Formula; Symmetry; System; Theory; Remark; Result; observed
VW2; I4/mmm; -; BEEF-vdW; without LO-TO splitting; top optical phonon 304 cm⁻¹; -
rhombohedral Zn3Al; R-3m, #166; -; HISS; "doubtful: the k-mesh, or the interpolation on it, may be too coarse; without LO-TO splitting"; top optical phonon 287 cm⁻¹; -
trigonal Zr6C2B; P-31m, #162; -; HSE12s; -; volume 17.8 Å³ per atom; -
rhombohedral SnRh2Ba; R-3m, #166; -; r²SCAN+SOC; -; "density of states within about 0.2 eV of the Fermi level 0.687 states/eV per atom; mean Fermi velocity 4.392 10⁵ m/s"; -
hexagonal Nb2WC2Si; P6_3/mmc, #194; -; SCAN+rVV10; -; energy of formation -0.25 eV per atom; -
tetragonal W4La2SiGe3C2; I4mm, #107; +1.6% uniaxial deformation along [110]; PBEsol; -; volume 16.6 Å³ per atom; -
trigonal ordered Ga0.125Al0.875Sb; P3m1, #156; -; r2SCAN; -; calculated band gap 0.91 eV; -
Pt2Al3; R-3m; -; MACE-MPA-0 (machine-learned potential); -; energy of formation -0.63 eV per atom; Pt2Al3 (P-3m1): formation enthalpy = -475 kJ/mol (quoted from the de Boer and Pretorius compilations)
orthorhombic ordered In0.5Ga0.5Sb; Pmm2, #25; -; TASK; -; calculated band gap 0.00 eV; In0.5Ga0.5Sb (alloy, F-43m): band gap = 0.34 eV
rhombohedral GaCdPdBa; R3m, #160; keeping the BaPdInGa lattice; r²SCAN+SOC; -; calculated band gap 0.00 eV; -
tetragonal GaRu2Sc3; P4/mmm, #123; -; LDA; -; calculated band gap 0.00 eV; -
orthorhombic ordered Ti0.75Hf0.25; Amm2, #38; keeping the Ti3Nb lattice; OFR2; -; calculated band gap 0.00 eV; -
trigonal Zr3S4Te2; P3m1, #156; -; rVV10; -; "elastic constant C33 41.77 GPa; elastic constant C44 9.68 GPa; Poisson's ratio (Hill average) 0.254"; -
tetragonal GaInCu2Te4; I-42m, #121; (001) plane strained biaxially by +1.5%; r²SCAN0; -; calculated band gap 1.43 eV; GaInCu2Te4 (alloy, I-42d): band gap = 1.27 eV (film, optical absorption)
orthorhombic Pt2PdMnO6; Cmmm, #65; -; PBEsol+DMFT; not the ground state; "largest lasting moment of a d shell in the paramagnet 4.851 μB; largest instantaneous moment of a d shell 4.867 μB"; -
tetragonal RaBaSe2; P4/mmm, #123; 1/1 superlattice; r2SCAN; doubtful; mean electron mass 0.43 electron masses; -